- PtN2 (Pa-3), +0.8% biaxial strain in the (001) plane: LDA theoretical electronic band gap 1.60 eV
- orthorhombic-I zirconium dioxide (Pbca), +1.6% biaxial strain in the (001) plane: HSE06 theoretical electronic band gap 5.23 eV; vs experiment: unstrained ZrO2 (phase not stated): band gap = 5.6 eV
- Y2Al3Si2 (C2/m), -1.2% biaxial strain in the (100) plane: HISS theoretical electronic band gap 0.00 eV
- PN2F5 (P1): HSE06+D3 theoretical electronic band gap 10.13 eV
- CsAlS2 (C2/c): evGW0@r2SCAN theoretical electronic band gap 5.63 eV
- LaCu3Sb2 (P-3m1): M06-SX theoretical electronic band gap 0.00 eV
- Ni3AlGa2 (P4/mmm), at 2.5 GPa: LDA theoretical electronic band gap 0.00 eV
- Mn2AlB2 MAB phase (Cmmm), +2.4% biaxial strain in the (100) plane: HISS theoretical electronic band gap 0.00 eV; vs experiment: unstrained Mn2AlB2 (Cmmm): band gap = 0 eV (metallic, no gap)
- Sn2Pb3Si3 (Amm2), +1.5% biaxial strain in the (001) plane, other dimensions held: r2SCAN theoretical electronic band gap 0.00 eV
- C5FeO5 (C2/c), -2% biaxial strain in the (001) plane: HSE06+D3 theoretical electronic band gap 4.91 eV
- Cu2CoCrO4 (P-3m1), spins up-up-down: AK13 theoretical electronic band gap 1.15 eV
- Ir8Li3MgGe4 (I4/mmm): LDA theoretical electronic band gap 0.00 eV
- ScRuSn5 (P4/mmm): rMS-RPBEl theoretical electronic band gap 0.00 eV
- Ni2V2O7 (C2/c): HSE06 (remark: not the ground state) theoretical electronic band gap 3.50 eV
- CuTePSe (R3m): mBJ theoretical electronic band gap 0.25 eV
- Ca2MoO5 (C2), -1.5% biaxial strain in the (001) plane: LAK theoretical electronic band gap 3.53 eV
- Zr2S (P63/mmc), at 2.5 GPa: r2SCAN theoretical electronic band gap 0.00 eV
- copper germanium selenide (Cc), +3.6% shear strain between [100] and [010]: r2SCAN (remark: doubtful: the gap is so narrow that the bands may be crossed or inverted) theoretical electronic band gap 0.07 eV; vs experiment: unstrained Cu2GeSe3 (Cc): band gap = 0.81 eV (300 K, optical absorption edge)
- TiMo3SSe7 (Cm), at 2 GPa: mBEEF theoretical electronic band gap 0.00 eV
- Sr2AgBi (P4/mmm), P4/mmm order with 67% unlike pairs: r2SCAN theoretical electronic band gap 0.00 eV
- Ca5Tl4Sn (P4/mmm): HSE06 theoretical electronic band gap 0.00 eV
- Sr2HgGe (P4/mmm), P4/mmm order with 67% unlike pairs: HSE06 theoretical electronic band gap 0.00 eV
- α-boron trioxide, +3% uniaxial strain along [0001], other dimensions held: WC theoretical electronic band gap 6.32 eV; vs experiment: unstrained B2O3 (α, hexagonal, P3121): band gap = 9.0 eV
- Ca3SiN3 (R-3): SCAN theoretical electronic band gap 0.70 eV
- PdF2-type cobalt fluoride, spins parallel: r2SCAN-L theoretical electronic band gap 0.00 eV
- Ni3Ag (I4/mmm): HSE06 theoretical electronic band gap 0.00 eV
- hafnium silicate (F-43m), -1.2% uniaxial strain along [110]: GW (G0W0 from PBE) theoretical electronic band gap 7.04 eV; vs experiment: unstrained HfSiO4 (amorphous): band gap = 6.0 eV
- TiIrSi (Pnma): PBEsol+DMFT theoretical electronic band gap 0.00 eV
- Ba2TiSnO6 (P4/mmm), +1.5% uniaxial strain along [001]: HSE06 theoretical electronic band gap 3.21 eV
- ZnMoN2 (P3m1): HISS theoretical electronic band gap 0.00 eV
- KCu4S3 (P4/mmm), +2% biaxial strain in the (001) plane: HSE06 theoretical electronic band gap 0.00 eV; vs experiment: unstrained KCu4S3 (P4/mmm): band gap = 0 eV (metallic, no gap)
- fergusonite lutetium niobate (C2/c): HSE06 theoretical electronic band gap 5.25 eV